Task: estimate the DD-r2SCANH result for a neutral Sr vacancy in SrGe2O5 (P-1) (48-atom cell) (remark: doubtful: a hybrid seldom loses a moment, so this one has probably kept a false state from its start).
Answer: theoretical widest DOS gap near the Fermi level EF 3.231 eV, theoretical occupied-unoccupied gap 3.231 eV, net magnetic moment of the simulation cell (spin only) 0.000 μ_B and highest spin moment of any atom 0.823 μ_B

Q: What does HSE06 give for CsScS2 (R3m, No. 160)?
A: The theoretical widest DOS gap near the Fermi level EF is 2.749 eV and the theoretical occupied-unoccupied gap is 2.749 eV.

Task: estimate the HSE06 result for an Ag dopant on a Ca site (Ag_Ca) in LiCaAlN2 (P2_1/c, No. 14) (1 in 8).
Answer: theoretical widest DOS gap near the Fermi level EF 2.719 eV, theoretical occupied-unoccupied gap 0.691 eV, net magnetic moment of the simulation cell (spin only) 1 μ_B and highest spin moment of any atom 0.236 μ_B

Task: estimate the HSE06 result for a Fe dopant on a Sn site (Fe_Sn) in Ruddlesden–Popper Ba3Sn2O7 (1 in 4).
Answer: theoretical widest DOS gap near the Fermi level EF 1.135 eV, theoretical occupied-unoccupied gap 0.789 eV, net magnetic moment of the simulation cell (spin only) 4 μ_B and highest spin moment of any atom 3.629 μ_B

Task: estimate the HSE06 result for a Ga dopant on a Cd site (Ga_Cd) (site 1 of 4) in Mg3Cd4S6Se (Cm, No. 8) (1 in 8).
Answer: theoretical widest DOS gap near the Fermi level EF 2.445 eV and theoretical occupied-unoccupied gap 0.000 eV

Task: estimate the HSE06+D3(BJ) result for neutral Zr on the At site (Zr_At) in ZrVAt6 (P-31m, No. 162) (24-atom cell) (remark: doubtful: the run may have ended in a false, metastable or unconverged electronic or spin state).
Answer: theoretical widest DOS gap near the Fermi level EF 0.707 eV, theoretical occupied-unoccupied gap 0.707 eV and net magnetic moment of the simulation cell (spin only) 10 μ_B

Q: What does PBEsol give for a Pt dopant on a W site (Pt_W) in WO3 (Pm-3m, No. 221) (25% Pt)?
A: The theoretical widest DOS gap near the Fermi level EF is 1.373 eV and the theoretical occupied-unoccupied gap is 0.000 eV.
Experiment gives WO3 (P21/c) a band gap of 2.8 eV (n-type).

Q: What does LDA give for a neutral Mn-on-Ag antisite (4-fold site) in Ag2MnCl5 (P1) (32-atom cell) (remark: doubtful)?
A: The theoretical widest DOS gap near the Fermi level EF is 0.206 eV.

Task: estimate the GW (G₀W₀@r2SCAN) result for Sr4SSe3 (P2/c, No. 13).
Answer: theoretical widest DOS gap near the Fermi level EF 3.538 eV and theoretical occupied-unoccupied gap 3.538 eV

Q: What does DD-r2SCANH give for a Ti dopant on a Ga site (Ti_Ga) (site 1 of 2) in epsilon-GaSe (1 in 16) (remark: doubtful: the run may have ended in a false, metastable or unconverged electronic or spin state)?
A: The theoretical widest DOS gap near the Fermi level EF is 0.728 eV and the theoretical occupied-unoccupied gap is 0.000 eV.
In the lab, undoped GaSe (P-6m2) shows a band gap of 2.03 eV (300 K, quoted from Bube 1960).

Q: What does HSE06 give for CdGa4P4S (Cm)?
A: The theoretical widest DOS gap near the Fermi level EF is 2.402 eV and the theoretical occupied-unoccupied gap is 2.402 eV.

Task: estimate the MN15 result for a Hg dopant on a Ga site (Hg_Ga) (next to 1 As and 3 P) in Ga3P2As (P6_3mc, No. 186) (1 in 24).
Answer: theoretical widest DOS gap near the Fermi level EF 1.773 eV and theoretical occupied-unoccupied gap 0.000 eV

Q: What does HSE06 give for a neutral Al vacancy in Al2WO6 (P-31m) (27-atom cell)?
A: The theoretical widest DOS gap near the Fermi level EF is 1.177 eV, the theoretical occupied-unoccupied gap is 0.681 eV, the net magnetic moment of the simulation cell (spin only) is 3 μ_B and the highest spin moment of any atom is 0.499 μ_B.

Q: What does PBEsol+D3(BJ) give for a Po dopant on a S site (Po_S) in Mg2OS (Pmmn, No. 59) (1 in 8)?
A: The theoretical widest DOS gap near the Fermi level EF is 2.634 eV and the theoretical occupied-unoccupied gap is 2.634 eV.

Task: estimate the B1WC result for SnGe3S2Te2 (Pm, No. 6) (remark: doubtful).
Answer: theoretical widest DOS gap near the Fermi level EF 0.579 eV and theoretical occupied-unoccupied gap 0.579 eV

Q: What does r2SCAN+rVV10 give for a Pb dopant on an Al site (Pb_Al) (site 3 of 4) in In3Al4P6As (Cm, No. 8) (1 in 12)?
A: The theoretical widest DOS gap near the Fermi level EF is 1.067 eV and the theoretical occupied-unoccupied gap is 0.000 eV.

Task: estimate the DD-RSH-CAM result for Sc4C3 (I-43d, No. 220).
Answer: theoretical widest DOS gap near the Fermi level EF 0.909 eV and theoretical occupied-unoccupied gap 0.909 eV

Task: estimate the HSE06 result for a neutral O vacancy (site 12 of 12) in PbBi3Fe3TiO12 (P1) (40-atom cell) (remark: not the ground state; doubtful).
Answer: theoretical widest DOS gap near the Fermi level EF 0.927 eV

Q: What does HISS give for an Ir dopant on a Pt site (Ir_Pt) (site 1 of 3) in PtS (P4_2/m, No. 84) (1 in 16)?
A: The theoretical widest DOS gap near the Fermi level EF is 1.886 eV, the theoretical occupied-unoccupied gap is 1.886 eV, the net magnetic moment of the simulation cell (spin only) is 1 μ_B and the highest spin moment of any atom is 0.702 μ_B.
In the lab, undoped PtS (P42/mmc) shows an optical gap of 0.8 eV (298 K).

Task: estimate the HISS result for PtCl2Br2 (P-1).
Answer: theoretical widest DOS gap near the Fermi level EF 2.053 eV and theoretical occupied-unoccupied gap 2.053 eV

Task: estimate the HSE06 result for a neutral Ga-on-Al antisite (site 2 of 2) in GaAl3As4 (I-42m) (32-atom cell) (remark: doubtful).
Answer: theoretical widest DOS gap near the Fermi level EF 2.062 eV
When undoped Ga0.25Al0.75As (alloy, F-43m) is measured, the band gap is 2.0 eV (300 K, indirect, Schottky barrier photoresponse).

Task: estimate the DD-r2SCANH result for a Be dopant on a Hg site (Be_Hg) in cinnabar-type HgO (8.33% Be).
Answer: theoretical widest DOS gap near the Fermi level EF 2.529 eV and theoretical occupied-unoccupied gap 2.529 eV
Experiment gives undoped HgO (Pnma) a band gap of 2.19 eV (photoconductivity).

Task: estimate the LDA result for TeSO4 (Cc, No. 9).
Answer: theoretical widest DOS gap near the Fermi level EF 2.981 eV and theoretical occupied-unoccupied gap 2.981 eV

Task: estimate the PBEsol result for K substituting for Y in fergusonite YNbO4 (C2/c) (1 in 4).
Answer: theoretical widest DOS gap near the Fermi level EF 3.550 eV and theoretical occupied-unoccupied gap 0.000 eV
Experiment gives undoped YNbO4 (C2/c) a band gap of 4.4 eV (transmittance).